Computed values

1. ZnCl2 [Pnnm]: HSE06@PBE computed smallest direct gap 4.748 eV
2. LaBiAl2O6 [P4/mmm]: PW91 computed smallest direct gap 3.055 eV
3. ordered MoSe0.5S1.5, two-dimensional crystal, -0.8% equibiaxial in-plane strain: HSE06@PBE computed smallest direct gap 2.192 eV
4. GeSi5 [P-3m1]: DFT-HSE06 computed smallest direct gap 1.496 eV
5. BN [Fmm2], +1% uniaxial strain along [010]: HSE06@PBE computed smallest direct gap 5.919 eV; vs observed: BN (hexagonal (layered), P63/mmc): smallest direct gap = 6.42 eV (film, 300 K, photocurrent excitation spectroscopy)
6. ordered W0.5Mo0.5S2 [P-6m2], P = 4 GPa: GLLB-SC computed smallest direct gap 1.847 eV; vs observed: W0.5Mo0.5S2 (alloy, P63/mmc) at ambient pressure: smallest direct gap = 1.86 eV (300 K, A exciton transition energy, exciton binding not added)
7. LaYTe3 [P3m1]: DFT (LDA) computed smallest direct gap 0.843 eV
8. ordered Mg0.5Zn0.5Al2O4 [Cm], (001) plane strained biaxially by +1.5%, remaining dimensions unchanged: DFT-r2SCAN computed smallest direct gap 3.917 eV
9. Li4TiO4 [Cmcm], +1% uniaxial strain along [001], other dimensions held: HSE03 computed smallest direct gap 6.111 eV
10. RbYOTe [Pmm2], (001) in-plane biaxial strain of -0.75%: LAK computed smallest direct gap 0.310 eV
11. ordered In0.5Ga0.25Al0.25N [Pm]: HSE06@PBE computed smallest direct gap 1.729 eV
12. ordered W0.5Mo0.5Se1.5Te0.5 [P3m1], -3% strain applied along the [1-100] axis: HSE06@PBE computed smallest direct gap 1.417 eV
13. GaTe (gallium telluride), two-dimensional crystal, +1.2% equibiaxial in-plane strain: HSE06@PBE computed smallest direct gap 2.428 eV
14. Sc2GaN3 [P-3m1], lattice fixed to that of Sc2InN3: HSEsol computed smallest direct gap 3.137 eV
15. arsenolite (arsenic trioxide) [Fd-3m]: HSE06@PBE computed smallest direct gap 5.480 eV; vs observed: band gap = 4.0 eV (senarmontite type)
16. Sc2InN3 [P-3m1], +3% biaxial strain in the (0001) plane, other dimensions held: r2SCAN+D3(BJ) computed smallest direct gap 2.592 eV